Computed values

HfZrSn2O8 (space group P222, orthorhombic) by SevenNet-0 (machine-learned potential) -> energy of formation -2.49 eV per atom
WZ InP (10-10) surface, 7.3 Å thin film by DFT-PBE -> electron affinity 4.04 eV [observed: InP (F-43m): electron affinity 4.38 eV (p-type)]
CsCl-type TiZn (110) surface, 4.4 Å thin film by MACE-MPA-0 (machine-learned potential) -> surface energy 1.46 J/m²
diamond cubic Si (space group Fd-3m), N substituting for Si, 1 in 54 by AM05 (remark: doubtful: it includes the strain energy of another functional's geometry) -> substitution energy 1.10 eV
Cd2SeTe (space group P3m1), (11-20) surface, 6.7 Å film by DFT-PBEsol -> mean distance to the nearest neighbour 2.635 Å, distance between the film's outermost nuclei 4.994 Å, shortest distance between two atoms 2.564 Å
Hf2ZrTi2N5 (space group Imm2) by DFT (LDA) -> energy of formation -2.39 eV per atom
CdTaVO6 (space group Cm, monoclinic) by DFT-PBEsol -> lattice constant a 9.641 Å, lattice constant b 3.689 Å, lattice constant c 6.994 Å, density 6.478 g/cm³, mean distance to the nearest neighbour 1.851 Å, β of the conventional cell 114.9 °
GeSi3O8 (space group Cmmm), Sb substituting for Si (site 2 of 2), 1 in 6 by DFT-PBEsol -> lattice constant a 6.132 Å, lattice constant b 6.245 Å, lattice constant c 5.628 Å, mean distance from the doped site to its 6 nearest neighbours 2.040 Å, change in volume per atom 8.968 %
Mn3Sn (space group P63/mmc), Sb substituting for Sn, 1 in 6 by DFT-PBEsol -> density of states within about 0.4 eV of the Fermi level 1.034 states/eV per atom, spin polarisation near the Fermi level 28.70 %, net spin moment of the cell 29.58 μB, largest spin moment on one atom 1.618 μB
TiSnSSe3 (space group Cm, monoclinic), two-dimensional (2D) nanosheet, 3L by optB86b-vdW -> calculated band gap 0.00 eV
MoSeTe (space group P-3m1, trigonal), two-dimensional (2D) nanosheet, 3L by rev-vdW-DF2 -> calculated smallest direct gap 1.245 eV
Ga2TeSe (space group P-6m2, hexagonal), Bi-on-Te substitution (BiTe), site fraction 1/8 by DFT (LDA) (remark: doubtful) -> net spin moment of the cell 0.363 μB, largest spin moment on one atom 0.128 μB
β-Ge3N4 (space group P63/m), (0001) surface, 4.7 Å film by PBE0@PBE -> ionization potential 7.32 eV
MgHg2Zn3O6 (100) surface (space group C2, monoclinic), 10.1 Å thin film by DFT-PBEsol -> surface energy 0.63 J/m²
Ga4SeS3 (space group Cm, monoclinic), two-dimensional (2D) nanosheet, 2L by PBE+D3(BJ) (remark: doubtful) -> ionization potential 5.96 eV
MnFePtNi (space group R3m) by DFT-PBEsol (remark: not the ground state) -> density of states within about 0.2 eV of the Fermi level 1.044 states/eV per atom, mean Fermi velocity 2.884 10⁵ m/s, spin polarisation near the Fermi level -2.79 %, largest spin moment on one atom 3.083 μB
VMo3Te5S3 (space group Pm, monoclinic) by r2SCAN+D3(BJ) -> energy of formation -0.52 eV per atom
BiSbSeTe2 (space group Pm, monoclinic), two-dimensional (2D) nanosheet, 1 layer thick by r2SCAN+D3(BJ) (remark: doubtful) -> ionization potential 5.19 eV
wurtzite MgO (space group P63mc), (10-10) surface, 5.7 Å film by DFT-PBEsol -> ionization potential 5.62 eV [observed: MgO (Fm-3m): ionisation energy 9.1 eV (UPS)]
TiNb2TaC4 (space group P2/m, monoclinic), Hf-on-Nb substitution (HfNb) (site 1 of 2), dopant: Hf, 12.5% by RPBE -> density of states within about 0.4 eV of the Fermi level 0.324 states/eV per atom
Na2ThF6 (space group P-62m, hexagonal) by DFT-r2SCAN -> lattice constant a 5.947 Å, lattice constant c 3.822 Å, density 5.560 g/cm³, mean distance to the nearest neighbour 2.266 Å, shortest distance between two atoms 2.259 Å
TaNb3 (space group Fm-3m), (110) surface, 4.6 Å film by DFT-PBE (remark: doubtful: it includes the strain energy of another functional's geometry) -> surface energy 2.16 J/m²
fluorite CaF2 (111) surface, 12.6 Å thin film by DFT-PBEsol (remark: doubtful: it includes the strain energy of another functional's geometry) -> surface energy 0.43 J/m² [observed: surface energy 0.45 J/m² (single crystal, (111) face, low temperature, cleavage)]
MgAgAs-type LuAuSn by PET-OMAD-S (machine-learned potential) -> volume 23.6 Å³ per atom [observed: volume 23.58 Å³/atom (diffraction)]
Zr2Pt2Si3Ge (space group Pm, monoclinic) by MACE-MPA-0 (machine-learned potential) -> energy of formation -0.64 eV per atom
zinc blende CuCl (110) surface, 5.8 Å thin film by DFT-PBE (remark: doubtful: the cells may differ in a second way, such as a distortion that only some of them made, so their differences needn't come from the stated change) -> surface energy -0.08 J/m²
β-GaS (space group P6_3/mmc, hexagonal), two-dimensional (2D) nanosheet, 3L by DFT (LDA) -> mean electron mass 0.48 electron masses
NbMoAs2 (space group P-3m1, trigonal), Sn-on-As substitution (SnAs) (site 2 of 2), site fraction 1/16 by DFT-r2SCAN -> lattice constant a 6.784 Å, lattice constant c 6.863 Å, mean distance from the doped site to its 6 nearest neighbours 2.747 Å, change in volume per atom 1.424 %
TaMoS2Se2 (space group P3m1, trigonal) by PBE+D3(BJ) -> lattice constant a 3.290 Å, lattice constant c 12.34 Å
Cd4Te3Se (space group P6_3mc, hexagonal) by r2SCAN+D4 (remark: doubtful: it includes the strain energy of another functional's geometry) -> energy of mixing from CdTe and CdSe in the P63mc structure 6.604 meV/atom
Al6SbP2As3 (10-10) surface (space group P31m, trigonal), 6.0 Å thin film by DFT-PBEsol -> ionization potential 5.38 eV
2H epsilon-GaSe, two-dimensional (2D) nanosheet, 4L by PBE+D3(BJ) -> ionization potential 5.19 eV [observed: GaSe (P-6m2): ionisation energy 5.4 eV (ultraviolet photoemission in ultrahigh vacuum)]